DFT results

Calculations on V4AuAlGe2 (P-6m2, No. 187) with MACE-MPA-0 (machine-learned potential) yield a bulk modulus B of 148 GPa.
With PET-OMat-S (machine-learned potential), we obtain for Zr4CrN5 (R-3m, No. 166) a bulk modulus B of 232 GPa.
Calculations on SbGa3N2As2 (Cm, No. 8) (at 3 GPa) with r2SCAN yield a mean atomic volume of 17.7 A^3/atom.
Calculations on MgIrLi2 (I4/mmm, No. 139) with HSE06 (remark: doubtful) yield a density of states within about 0.2 eV of the Fermi energy of 0.305 states/eV per atom and an average band velocity magnitude at EF of 8.572 10⁵ m/s.
With r2SCAN, we obtain for La3Cu2O7 (I4/mmm, No. 139) a density of states within about 0.4 eV of the Fermi energy of 0.201 states/eV per atom.
With HSE06, we obtain for MoTaS4 (P-6m2, No. 187) (-1.5% uniaxial strain along [0001]) a density of states within about 0.2 eV of the Fermi energy of 0.309 states/eV per atom.
With MACE-MPA-0 (machine-learned potential), we obtain for Ga2AlN2P (Imm2, No. 44) a Voigt–Reuss–Hill shear modulus of 51.60 GPa, an E_Hill of 133.5 GPa, a ν (Hill average) of 0.294, a Vickers hardness (empirical model) of 7.791 GPa, a polycrystalline P-wave velocity of 6.315 km s⁻¹ and a transverse sound velocity vt of the polycrystalline aggregate of 3.412 km s⁻¹.
With PET-MAD-S 1.6 (machine-learned potential), we obtain for Cd5Cu3 (I4mm) (remark: without LO-TO splitting) a top zone-centre optical mode of 185 cm⁻¹.
With PBEsol+DMFT, we obtain for CoNi (Pmma, No. 51) a largest paramagnetic-state d-shell local moment at long times of 1.012 μ_B, a max. d-shell μ_inst of 1.668 μ_B and a quasiparticle mass enhancement of 2.441.
With LDA, we obtain for Li5SbO4 (C2/m, No. 12) a mean atomic volume of 10.9 A^3/atom.
Calculations on Mg14Si5O24 (Pbam, No. 55) (+1% biaxial strain in the (001) plane) with HSE06 yield a unit-cell parameter a of 10.16 angstrom, a lattice constant b of 14.32 angstrom, a lattice parameter c of 5.838 angstrom, a crystal density of 3.380 g/cm^3, a nearest-neighbor distance averaged over all atoms of 1.821 angstrom and a minimum first-shell distance around Mg of 1.997 angstrom. Experimentally, Mg14Si5O24 (Pbam) has a = 10.048, b = 14.178, c = 5.868 Å (diffraction, on the paper's own axes). Experimentally, unstrained Mg14Si5O24 (anhydrous B, Pbam) has a density of 3.435 g/cm³ (from X-ray cell).
With PBEsol, we obtain for ZnIrH6 (R-3) a mean atomic volume of 7.2 A^3/atom.